First-principles data

Mo1 Nb4 [#87], (001) plane strained biaxially by +0.5% | r2SCAN | V/N 18 Å³ per atom
Cd6 Mg1 Se3 Te4 [#160] | PBEsol | V/N 31 Å³ per atom
ordered GeSSe₀.₅Te₀.₅ [#156] | r2SCAN+rVV10 | V/N 22 Å³ per atom
GaAl2Sb3 [C222] | LDA | V/N 28 Å³ per atom
In2AlGaAs2Sb2 [Pm] | B3LYP | V/N 30 Å³ per atom
Pb4S2SeTe [P4mm] | AM05 | V/N 29 Å³ per atom
CsClF [I4/mmm] | LDA | V/N 26 Å³ per atom
Nb3Hg [Pm-3n] | SevenNet-0 (machine-learned potential) | V/N 19 Å³ per atom
Ni5Ge [P-1] | HSE06 (remark: doubtful) | V/N 11 Å³ per atom
ordered Ga₀.₅Al₀.₅N [#8] | r2SCAN+SOC | V/N 11 Å³ per atom
ordered Zn₀.₂Hg₀.₈S₀.₂Te₀.₈ [#44] | PET-MAD-S 1.6 (machine-learned potential) | V/N 32 Å³ per atom
ordered Sn₀.₃₇₅Si₀.₆₂₅ [#160], at 2 GPa | r2SCAN | V/N 25 Å³ per atom
Mg6 O3 S1 Se2 [#1] | PBEsol | V/N 17 Å³ per atom
ordered GeS₀.₅Se₁.₅ [#5] | PBEsol | V/N 26 Å³ per atom
Ce1 Fe1 Ge3 [#107], at 2.5 GPa | r2SCAN | V/N 18 Å³ per atom
Ta₂AlC MAX phase, (112̄0) plane strained biaxially by -2% | PET-MAD-S 1.6 (machine-learned potential) | V/N 14 Å³ per atom
manganese distannide [#123] | PET-OMat-S (machine-learned potential) (remark: not the ground state) | V/N 23 Å³ per atom [measured: MnSn2 (I4/mcm): volume 19.94 Å³/atom (157 K, diffraction)]
O12 Pb3 Sr4 Zr1 [#2] | SevenNet-0 (machine-learned potential) | V/N 15 Å³ per atom
N4 Ru1 Ta3 [#187] | PBEsol | V/N 11 Å³ per atom
SrS3 [P-421m] | PBEsol | V/N 21 Å³ per atom
Ta2O5 [Pmmn] | PET-OMat-S (machine-learned potential) | V/N 14 Å³ per atom [measured: Ta2O5 (Pmmm): volume 12.73 Å³/atom (diffraction)]
Hg3 S1 Se1 Te1 [#9] | PET-MAD-S 1.6 (machine-learned potential) | V/N 30 Å³ per atom
Cd1 Te6 Zn5 [#157] | bond-order (force field) | V/N 28 Å³ per atom
Sc2TiGaC [P4/mmm] | r2SCAN | V/N 17 Å³ per atom